DFT (r2SCAN) predicts that orthorhombic ordered Sc0.75Al0.25N in No. 65 has a cell volume per atom of 10.7 Å³ per atom.

optB88-vdW gives trigonal Hf2MoSiC4 in No. 156 (uniaxially strained by +2.25% along [1-100]) a cell volume per atom of 13.9 Å³ per atom.

PET-OMAD-S (machine-learned potential) gives rhombohedral ordered PbGe0.4Si0.6 in No. 160 a cell volume per atom of 27.7 Å³ per atom.

DFT (PBEsol) predicts that monoclinic Na2HgSnSe2S2 in No. 5 has a cell volume per atom of 28.3 Å³ per atom.

N12 gives monoclinic Na2TlInBr4 in No. 10 (uniaxially strained by -1.5% along [100]) a cell volume per atom of 31.2 Å³ per atom.

HISS+SOC predicts that monoclinic In4NSbPAs in No. 8 (uniaxially strained by +1.5% along [010]) has a cell volume per atom of 24.9 Å³ per atom.

r2SCAN+D3(BJ)-ATM gives cubic NO2 a cell volume per atom of 12.8 Å³ per atom. In experiments on it, the volume is 12.94 Å³/atom (100 K, diffraction).

vdW-DF3-opt1 predicts that VCoGe in P63/mmc (-0.8% biaxial strain in the (0001) plane) has a cell volume per atom of 12.0 Å³ per atom.

DFT (r2SCAN) gives orthorhombic CrRh in No. 51 a cell volume per atom of 12.6 Å³ per atom.

PET-OMAD-S (machine-learned potential) gives trigonal ordered CdS0.25Se0.75 in No. 156 a cell volume per atom of 27.3 Å³ per atom.

GFN1-xTB (tight binding) gives tetragonal ordered InP0.8Sb0.2 in No. 119 (biaxially strained by -3% in the (001) plane) a cell volume per atom of 27.3 Å³ per atom.

DFT (r2SCAN) gives orthorhombic LuAlO3 in No. 26 a cell volume per atom of 10.7 Å³ per atom.

r2SCAN+rVV10 predicts that Co2B in I4/mcm has a cell volume per atom of 8.5 Å³ per atom. Experiment gives it a volume of 8.85 Å³/atom (diffraction).

r2SCAN+SOC predicts that TaV in Pm-3m (1 + 1 superlattice) has a cell volume per atom of 15.7 Å³ per atom.

DFT (PBEsol) gives rhombohedral BaSrPCl in No. 160 a cell volume per atom of 31.4 Å³ per atom.

r2SCAN+D3(BJ) predicts that monoclinic NaHClBr in No. 8 has a cell volume per atom of 24.8 Å³ per atom.

optPBE-vdW predicts that rhombohedral Sc2Se3 in No. 166 has a cell volume per atom of 25.1 Å³ per atom.

BLYP predicts that β-HgS in No. 216 (uniaxially strained by -1% along [001]) has a cell volume per atom of 29.0 Å³ per atom. Experiment gives unstrained HgS (F-43m) a volume of 25.05 Å³/atom (diffraction).

DFT (r2SCAN) gives orthorhombic BeCd4Se3Te2 in No. 44 a cell volume per atom of 28.7 Å³ per atom.

hybrid DFT (HSE06) predicts that rhombohedral TlGeI3 in No. 148 has a cell volume per atom of 46.3 Å³ per atom.

PBEsol+D3(BJ) gives orthorhombic In2Ga2N3Sb in No. 38 a cell volume per atom of 16.7 Å³ per atom.

DFT (LDA) gives cubic LiTeF6 in No. 225 a cell volume per atom of 15.1 Å³ per atom.

hybrid DFT (HSE06) predicts that tetragonal PdCuSbO in No. 129 has a cell volume per atom of 18.3 Å³ per atom.

DFT (PBEsol) gives Ti2Pt2NiCuAl2 in P-4m2 (at 5 GPa) a cell volume per atom of 13.6 Å³ per atom.